First-principles data

Compound; Symmetry; Case; Theory; Remark; Result; experiment
MoRu₂Zn intermetallic; Fm3̄m; P = 10 GPa; HSE; -; average DOS within approximately ±0.2 eV of the Fermi level 0.110 states/eV per atom; -
In3AlAsSb3; R3m; -; MACE-MPA-0 (machine-learned potential); -; E_f -0.1 eV atom⁻¹; -
Hf3TaC; Pm-3m; -; GGA-PBEsol; -; average volume per atom 18 Å³/atom; -
Be₂Zn₅S₅Te₂; R3m; -; r²SCAN; -; calculated Eg 0.8 eV; -
ZrWO₄ (zirconium tungsten oxide); Pc; -; r²SCAN; -; lowest optical phonon frequency at Γ (imaginary shown as negative) 128.4 cm^-1; -
ScZrTi2P2; I4mm; -; PBEsol+U+SOC; -; average DOS within approximately ±0.2 eV of the Fermi level 0.721 states/eV per atom; -
vaterite CaCO₃ (Ama2 model); -; -; mBJ; -; calculated Eg (direct) 6.902 eV; -
K₂NaLiSSe; Pmm2; (100) biaxial strain, ε = -1%; HSE; -; calculated Eg (direct) 3.534 eV; -
RbC₂N₂Br; C2/m; -; EV93; -; "average electronic part of the relative permittivity 2.213; polarization-averaged long-wavelength refractive index 1.488"; -
CSi₃Ge₄; R3m; -; HSE; doubtful: it includes the strain energy of another functional's geometry; E_f 0.3 eV atom⁻¹; -
Ti₄AlO₂S; P6̄m2; -; r²SCAN; -; average volume per atom 12 Å³/atom; -
corundum-type V₂O₃; -; -; GGA-PBEsol; doubtful; average volume per atom 9 Å³/atom; volume = 9.86 Å³/atom (diffraction)
Cd₂Hg₂Zn₃Te₇ (cadmium mercury zinc telluride); R3m; -; r2SCAN+rVV10; -; average volume per atom 32 Å³/atom; -
CMn₂; P3̄m1; in the unit cell of CV₂; mBEEF; -; magnetization M 1.8 μB/atom; -
Cu₃Ir₄Pb₂ intermetallic; P3̄m1; -; BLYP; doubtful: it relaxed to a cell whose proportions differ from the given one's by over 8%; average DOS within approximately ±0.2 eV of the Fermi level 0.696 states/eV per atom; -
CuAuZnGeSe4; I-4; -; PET-MAD-S 1.6 (machine-learned potential); -; E_f -0.3 eV atom⁻¹; -
BaBe₂P₂ (barium beryllium phosphide); I4/mmm; -; GGA-PBEsol; -; "c44 50.05 GPa; Poisson's ratio (Voigt–Reuss–Hill average) 0.212; polycrystalline longitudinal sound velocity 5.824 km/s; shear sound speed (polycrystalline) 3.521 km/s; elastic-constant Debye temperature TD 447.0 K"; -
Zr₂VCN; C2; -; MACE-MPA-0 (machine-learned potential); -; E_f -0.9 eV atom⁻¹; -
Cd5STe4; I-4; -; GGA-PBEsol; without LO-TO splitting; highest-frequency Γ mode without LO–TO splitting 256 cm^-1; -
WMo₃Ru₄ intermetallic; P6̄m2; -; GGA-PBEsol; -; compression modulus 309 GPa; -
In₄AlAsSb₄; R3m; -; HISS; -; "calculated Eg (direct) 0.403 eV; hole effective mass (harmonic mean over directions) 0.105 m_e"; -
GaPTe2Se2; P1; -; r2SCAN+D3(BJ)-ATM; -; "average electronic part of the relative permittivity 8.197; polarization-averaged long-wavelength refractive index 2.863"; -
Mg3GaN; Pm-3m; -; WC; -; lowest optical phonon frequency at Γ (imaginary shown as negative) 152.4 cm^-1; -
TiPtSi (titanium platinum silicide); F4̄3m; (001) biaxial strain, ε = +1%; AM05; -; "energy relative to the unstrained structure 2.096 meV per atom; mean in-plane normal stress in the tension-positive convention 2.174 GPa"; -
Ca₄Zn₂NiRu₃ intermetallic; Cm; -; PET-OMat-S (machine-learned potential); -; "Voigt–Reuss–Hill shear modulus 34.33 GPa; VRH-averaged elastic modulus E 88.72 GPa; highest zone-center phonon frequency of the computed cell 258.4 cm^-1; enthalpy of mixing ΔH_mix from the Immm end members Ca₂ZnNi₂ and Ca₂ZnRu₂ 24.49 meV per atom; Poisson's ratio (Voigt–Reuss–Hill average) 0.292; polycrystalline longitudinal sound velocity 4.709 km/s"; -
Ta₅Pd₂ intermetallic; I4/mmm; -; MACE-MPA-0 (machine-learned potential); -; "Voigt–Reuss–Hill shear modulus 63.03 GPa; VRH-averaged elastic modulus E 170.9 GPa; c11 268.0 GPa; c12 195.4 GPa; c13 150.9 GPa; c33 257.4 GPa"; -
Cd₂Hg₂S₃Te; Pc; -; GGA-PBEsol; -; E_f -0.4 eV atom⁻¹; -
BeMg₃S₄ (beryllium magnesium sulfide); I4̄2m; -; DFT-LDA; -; "average electronic part of the relative permittivity 4.466; polarization-averaged long-wavelength refractive index 2.113; double refraction (ne − no) -0.004"; -
Cd₃SnS₃Se; R3m; -; r²SCAN; -; "c44 34.45 GPa; Poisson's ratio (Voigt–Reuss–Hill average) 0.308; polycrystalline longitudinal sound velocity 4.402 km/s; shear sound speed (polycrystalline) 2.317 km/s; elastic-constant Debye temperature TD 275.3 K"; -
Pt₅Sn₂ intermetallic; P4/mmm; -; MACE-MPA-0 (machine-learned potential); -; "Voigt–Reuss–Hill shear modulus 46.02 GPa; VRH-averaged elastic modulus E 125.8 GPa; c11 208.4 GPa; c12 143.5 GPa; c13 134.1 GPa; c33 187.3 GPa"; -
HfVWSi6; Fmm2; -; r2SCAN+SOC; -; E_f -0.3 eV atom⁻¹; -
HgMgSe2; Pmc21; -; r²SCAN; -; E_f -0.8 eV atom⁻¹; -